Calculated properties

Zn7S4Se3 (R3m) / Stillinger-Weber (force field) (remark: without LO-TO splitting) / highest-frequency Γ mode without LO–TO splitting: 462 1/cm
cubic Mg2Ge / DFT (r2SCAN) / cell length a: 6.355 Å / crystallographic density Dx: 3.138 g/cc / mean nearest-neighbor separation: 2.752 Å / shortest distance between magnesium and a neighbouring atom: 2.752 Å [experiment: a = 6.38 Å (antifluorite, 298 K), density 3.09 g/cm³ (cubic)]
stannite-type Ag2ZnGeS4 / PET-OMat-S (machine-learned potential) / bulk modulus B0: 59 GPa
RuPdNi2Si8 (#123) / PET-OMat-S (machine-learned potential) / ΔHf: -0.34 eV atom⁻¹
ScTaO4 (#15), (001)-plane biaxial strain: -1.2% / DFT-PBEsol / mean atomic volume: 10.7 Å^3/atom
TaAu (Pmmn) / DFT (r2SCAN) / mean atomic volume: 17.6 Å^3/atom
chalcopyrite CuInSe2 (#122), (110)-plane biaxial strain: +0.8% / r²SCAN+rVV10 / mean atomic volume: 24.4 Å^3/atom [experiment: unstrained CuInSe2 (I-42d): volume 24.26 Å³/atom (diffraction)]
Rb2HfBr6 (#87) / PET-OMat-S (machine-learned potential) (remark: without LO-TO splitting) / highest-frequency Γ mode without LO–TO splitting: 192 1/cm
Ca3Ga2O6 (I4/mmm), at 6 GPa / PET-OMAD-S (machine-learned potential) / mean atomic volume: 11.7 Å^3/atom
Rb2ZrCl2Br4 (C2/m) / DFT (r2SCAN) / ΔHf: -2.08 eV atom⁻¹
TiAu2 (I4/mmm), +2.4% biaxial strain in the (100) plane, other dimensions held / PBEsol+DMFT / largest lasting magnetic moment of any d shell in the paramagnetic regime: 0.465 Bohr magnetons / largest instantaneous d-shell moment m_inst: 1.700 Bohr magnetons / m*/m_band: 1.532
Ga2SiTe (#122) / PET-OMAD-S (machine-learned potential) / bulk modulus B0: 52 GPa